AlGa4N5 (Cm) / GFN1-xTB (tight binding) / bulk modulus K 98 GPa
CsKS (F-43m) / DFT-PBEsol / bulk modulus K 17 GPa
CoPb2Se2Te (P3m1) / MACE-MPA-0 (machine-learned potential) / bulk modulus K 47 GPa
RbCsCl2 (R-3m) / PBE+D3 / bulk modulus K 12 GPa
Al3PAs2 (Imm2) / GFN1-xTB (tight binding) / bulk modulus K 68 GPa
cubic BiLi3 / DFT-PBE / bulk modulus K 28 GPa
InScO3 (R32), R32 ordering, 88% unlike pairs / DFT-PBEsol / bulk modulus K 176 GPa
Sn5C3 (P-43m) / DFT-PBEsol / bulk modulus K 91 GPa
Ti2MgSrO6 (Fm-3m) / rigid-ion Morse (force field) / bulk modulus K 171 GPa
Pb3BaS2Se2 (R-3m) / PET-OMAD-S (machine-learned potential) / bulk modulus K 48 GPa
Ag3Zn (Cmmm) / DFT (LDA) / bulk modulus K 134 GPa
SnCa3O (Pm-3m), in the Sr3SnO lattice / DFT-PBEsol / bulk modulus K 23 GPa
GaIn2BiO6 (R3) / PET-MAD-S 1.6 (machine-learned potential) / bulk modulus K 151 GPa
Ni3GeSi2 (P2_1/m) / PET-OMat-S (machine-learned potential) / bulk modulus K 157 GPa
MgBr2 (P6_3/mmc) / DFT-PBEsol / bulk modulus K 30 GPa
As (Pm-3m) / AM05 / bulk modulus K 91 GPa [lab value: As (R-3m): bulk modulus = 59 GPa]
AlAgTi (P3m1) / DFT-PBEsol / bulk modulus K 113 GPa
Sn2GeSi (P-4m2) / DFT-PBEsol / bulk modulus K 57 GPa
ZrHf2Si3O12 (P1) / SevenNet-l3i5+D3(BJ) (machine-learned potential) / bulk modulus K 38 GPa
wurtzite MgO / DFT-PBEsol / bulk modulus K 114 GPa [lab value: MgO (rocksalt, Fm-3m): bulk modulus = 161.6 GPa (single crystal, ultrasonic resonance)]
BaCaW2S6 (P4/mmm) / SevenNet-l3i5 (machine-learned potential) / bulk modulus K 96 GPa
HfZn2SiO6 (R3) / MACE-MPA-0 (machine-learned potential) / bulk modulus K 205 GPa
BiCaLi (F-43m) / DFT (LDA) / bulk modulus K 32 GPa
SnPbO2 (P4mm) / rev-vdW-DF2 / bulk modulus K 36 GPa